First-principles data

According to LDA, CrIrPd6 (space group P4/mmm) has a near-Fermi-level density of states (DOS, window half-width ≈ 0.2 eV) of 1.428 states/eV per atom, a spin polarization around the Fermi energy of 20.51 % and a largest single-site spin moment (m_max) of 2.809 μB. According to PBEsol, Sr2Os4GeP3 (space group Amm2) (at the lattice parameters of Sr2Fe4GeP3) has a near-Fermi-level density of states (DOS, window half-width ≈ 0.2 eV) of 0.469 states/eV per atom. According to vdW-DF-cx, Ta3NbO10 (space group Cm) (-0.8% equibiaxial strain in (001)) (remark: doubtful) has a CBM effective mass of 0.48 m₀. According to optB88-vdW, Sr2CuSb2O8 (space group C2/m) has an atomic volume of 17.3 Å³ per atom. At the r2SCAN level, TiMoSiC3 (space group P3m1) shows an atomic volume of 12.1 Å³ per atom. At the r2SCAN level, a sheet of NbWTe4 (+2% uniaxial strain in its plane, at right angles to a shortest lattice vector) shows a lattice parameter along the a axis of 3.616 angstrom, a lattice parameter b of 6.399 angstrom, an average nearest-neighbour interatomic distance of 2.752 angstrom, a thickness t measured between outermost atomic centres of 3.747 angstrom, a min. Nb–1NN distance of 2.785 angstrom and a longest Nb–neighbour distance in the first coordination sphere of 2.846 angstrom. According to PET-OMAD-S+D3(BJ) (machine-learned potential), germanium tetrafluoride (space group I-43m) has an atomic volume of 15.8 Å³ per atom. Experimentally, it has a volume of 16.50 Å³/atom (diffraction). At the r2SCAN level, Zr3Ni4Zn2 (space group C2/m) shows a calculated bandgap energy of 0.00 eV. According to PBEsol, Fe3CoMnNi (space group P4mm) has an E_f of 0.08 eV per atom. According to r2SCAN, Ba3HfTiMnO9 (space group P3m1) (remark: doubtful) has a harmonic mean of the directional hole effective masses of 1.223 m₀. At the LDA level, antiperovskite Sc3InN shows an atomic volume of 16.7 Å³ per atom. As measured, Sc3InN (Pm-3m) has a volume of 17.60 Å³/atom (diffraction). At the r2SCAN level, chalcopyrite CuGaS2 (space group I-42d) (+1.5% uniaxial strain along [100], other dimensions held) (remark: doubtful: two programs disagree under PBEsol) shows a strain energy per atom of 1.344 meV atom⁻¹. At the r2SCAN level, Co3Cu (space group Pmmn) shows a near-Fermi-level density of states (DOS, window half-width ≈ 0.2 eV) of 0.650 states/eV per atom, a spin polarization around the Fermi energy of -57.77 % and a largest single-site spin moment (m_max) of 1.878 μB. According to r2SCAN, KTlBiH (space group P3m1) has an elastic tensor component C44 of 10.32 GPa, a ν_VRH of 0.254, a polycrystalline longitudinal elastic wave velocity vl of 2.271 km s⁻¹, a transverse sound velocity vt of the polycrystalline aggregate of 1.304 km s⁻¹ and an elastic Debye temperature θD of 138.7 K. At the PBEsol level, Hf5ScRh4 (space group P4/mmm) shows an atomic volume of 17.7 Å³ per atom. At the MACE-MPA-0 (machine-learned potential) level, CoAl2 (space group Fm-3m) shows a polycrystalline longitudinal elastic wave velocity vl of 6.354 km s⁻¹, a transverse sound velocity vt of the polycrystalline aggregate of 3.296 km s⁻¹ and an elastic Debye temperature θD of 447.1 K. According to LDA, ReMoSe4 (space group Cmm2) has a near-Fermi-level density of states (DOS, window half-width ≈ 0.2 eV) of 0.472 states/eV per atom. According to LDA, CoNiSn (space group F-43m) (remark: not the ground state) has a net magnetization of 0.44 μB per atom. At the r2SCAN level, Mn3Fe2Co2 (space group Fmmm) shows a near-Fermi-level density of states (DOS, window half-width ≈ 0.2 eV) of 0.625 states/eV per atom, a spin polarization around the Fermi energy of -52.42 % and a largest single-site spin moment (m_max) of 3.672 μB. According to PBEsol, Cu4NiSn (space group C2) has a lowest Γ-point phonon frequency excluding acoustic modes (imaginary reported as negative) of 93.31 cm-1. At the LAK level, As2SSe2 (space group R-3m) (remark: doubtful: it includes the strain energy of another functional's geometry) shows an E_f of 0.04 eV per atom. According to HSE06, La4As2SbBi (space group P2/m) (+1.2% uniaxial strain along [100]) has a near-Fermi-level density of states (DOS, window half-width ≈ 0.2 eV) of 0.059 states/eV per atom. At the r²SCAN+rVV10 level, Hf4Ni4BiSb3 (space group Pmm2) shows an atomic volume of 20.9 Å³ per atom. According to SevenNet-l3i5 (machine-learned potential), CsRbCu6Se4 (space group Cm) has an atomic volume of 21.4 Å³ per atom.